Computed values

Ge2 Si1 Sn1 [Pmm2] by GFN1-xTB (tight binding) => mean atomic volume 25.5 Å3/atom
Ag1 Cu3 Ir1 [Cm], +1.2% biaxial strain in the (001) plane by PET-OMAD-S (machine-learned potential) => mean atomic volume 13.3 Å3/atom
C2 N1 Ti6 Zr3 [C2/m] by DFT-PBEsol => mean atomic volume 15.2 Å3/atom
Sb1 Zn7 [P-6m2] by DFT-PBEsol => mean atomic volume 16.6 Å3/atom
hexagonal diamond Si [P63/mmc], -3% biaxial strain in the (10-10) plane by DFT (LDA) => mean atomic volume 19.1 Å3/atom; vs experiment: unstrained Si (Fd-3m): volume = 20.02 Å³/atom (300 K, diffraction)
Y8Si5C [I-4], +1.2% biaxial strain in the (001) plane by r²SCAN+SOC => mean atomic volume 23.8 Å3/atom
Bi2 O7 Sr2 [Imma], -0.8% uniaxial strain along [001] by DFT-HSE06 => mean atomic volume 14.9 Å3/atom
Be1 Mg1 Te4 Zn2 [R3m], -1.6% biaxial strain in the (10-10) plane by DFT-PBEsol => mean atomic volume 27.2 Å3/atom
Se2 Sn1 Zn1 [R3m], at 2 GPa by vdW-DF2 => mean atomic volume 29.3 Å3/atom
Pt4 Sn1 Zr1 [F-43m] by BEEF-vdW => mean atomic volume 18.2 Å3/atom
C4 Ge1 Si3 [P-4m2] by SevenNet-0 (machine-learned potential) => mean atomic volume 10.9 Å3/atom
Li1 N1 O1 Pb1 [R3m] by DFT-PBEsol => mean atomic volume 14.5 Å3/atom
Mo5 Nb3 [P4mm] by DFT-r2SCAN => mean atomic volume 16.4 Å3/atom
In5AlAs6 [P3m1] by PET-MAD-S 1.6+D3(BJ) (machine-learned potential) => mean atomic volume 27.1 Å3/atom
In4 N1 Sb3 [P3m1] by HSE12+SOC => mean atomic volume 29.6 Å3/atom
KNaLi2Se2 [P4mm] by DFT-HSE06 => mean atomic volume 22.5 Å3/atom